MACE-MPA-0+D3(BJ) (machine-learned potential) run on monoclinic ordered YAl0.5In0.5O3 (P21/c, monoclinic) finished: ΔH_f = -3.14 eV per atom
MS2 run on monoclinic In4N3Sb (Pm, monoclinic) (remark: doubtful: it includes the strain energy of another functional's geometry) finished: ΔH_f = 0.26 eV per atom
LDA run on rhombohedral In2Al3AsBi4 (R3m, rhombohedral) (remark: doubtful: it includes the strain energy of another functional's geometry) finished: ΔH_f = 0.06 eV per atom
HSE06 run on cubic Hf3TiN (Pm-3m, cubic) (remark: doubtful: it includes the strain energy of another functional's geometry) finished: ΔH_f = -0.71 eV per atom
optB86b-vdW run on Y2FeZnC (P4/mmm) finished: ΔH_f = -0.42 eV per atom
MACE-MPA-0 (machine-learned potential) run on Ta4Nb4NiPd3 (I4mm) finished: ΔH_f = -0.24 eV per atom
r²SCAN run on monoclinic ordered Cd0.2Mg0.6Zn0.2S0.4Te0.6 (Cm, monoclinic) finished: ΔH_f = -0.99 eV per atom
PET-MAD-S 1.6 (machine-learned potential) run on ScAl3N4 (Pm) finished: ΔH_f = -1.66 eV per atom
LDA run on tetragonal caesium tin iodide (CsSnI3) (I4/mcm, tetragonal) finished: ΔH_f = -1.27 eV per atom
GGA-PBEsol run on monoclinic La3Y3Bi3Te2Se (Cm, monoclinic) finished: ΔH_f = -1.33 eV per atom
OFR2 run on Hf2CdN (Cmcm) finished: ΔH_f = -1.06 eV per atom
HSE06 run on cubic Sc3ZnN (Pm-3m, cubic) finished: ΔH_f = -1.08 eV per atom
SOGGA11 run on monoclinic ZrTa3SiGe3Te4 (Cm, monoclinic) (remark: doubtful: it includes the strain energy of another functional's geometry) finished: ΔH_f = -0.52 eV per atom
vdW-DF2 run on orthorhombic Nb3VCN2 (Immm, orthorhombic) finished: ΔH_f = -0.77 eV per atom
LDA run on tetragonal Zr2PdIn (P4/mmm, tetragonal) finished: ΔH_f = -0.55 eV per atom
PET-OMat-S (machine-learned potential) run on Mn2FeSi (Pmmm) finished: ΔH_f = -0.29 eV per atom
GGA-PBEsol run on orthorhombic HfZr5AuSn (Pmm2, orthorhombic) finished: ΔH_f = -0.42 eV per atom
GGA-PBEsol run on BaAsO3 (Fm-3m) finished: ΔH_f = -1.97 eV per atom
HSE06 run on orthorhombic CaSnSSe (Pmm2, orthorhombic) finished: ΔH_f = -1.29 eV per atom
LDA run on NaScCdCl6 (P3) finished: ΔH_f = -1.80 eV per atom
vdW-DF2 run on AcAg2BSeS3 (P1) finished: ΔH_f = -0.93 eV per atom
LDA run on tetragonal ruthenia (RuO2) (P42/mnm, tetragonal) finished: ΔH_f = -1.47 eV per atom; vs lab value: formation enthalpy = -305.1 kJ/mol (298 K, Kubaschewski thermochemical tables)
GGA-PBEsol run on tetragonal CoNi5Mg2C2 (I4/mmm, tetragonal) finished: ΔH_f = -0.16 eV per atom
LDA run on trigonal Pb2Sn2CdTe5 (P3m1, trigonal) (remark: doubtful: it includes the strain energy of another functional's geometry) finished: ΔH_f = -0.28 eV per atom
MACE-MPA-0 (machine-learned potential) run on orthorhombic Rb4AuCl3 (Cmmm, orthorhombic) finished: ΔH_f = -1.60 eV per atom
LDA run on cubic Hf4CF3 (Pm-3m, cubic) finished: ΔH_f = -1.22 eV per atom
r²SCAN run on orthorhombic BeZn3S2Se2 (Cmm2, orthorhombic) finished: ΔH_f = -0.94 eV per atom
r2SCAN+D3(BJ) run on cubic ZrRh2Cu (Fm-3m, cubic) finished: ΔH_f = -0.58 eV per atom
HSE06 run on rhombohedral Ge3Sb2SeTe5 (R3m, rhombohedral) (remark: doubtful: it includes the strain energy of another functional's geometry) finished: ΔH_f = -0.07 eV per atom
SCAN+rVV10 run on rhombohedral HgHfF6 (R-3, rhombohedral) (remark: doubtful: it relaxed to a cell whose proportions differ from the given one's by over 8%) finished: ΔH_f = -3.12 eV per atom
optB88-vdW run on hexagonal rhenium ditelluride (ReTe2) (P63/mmc, hexagonal) finished: ΔH_f = 0.24 eV per atom
r²SCAN run on monoclinic SrGa4O7 (C2/c, monoclinic) finished: ΔH_f = -2.30 eV per atom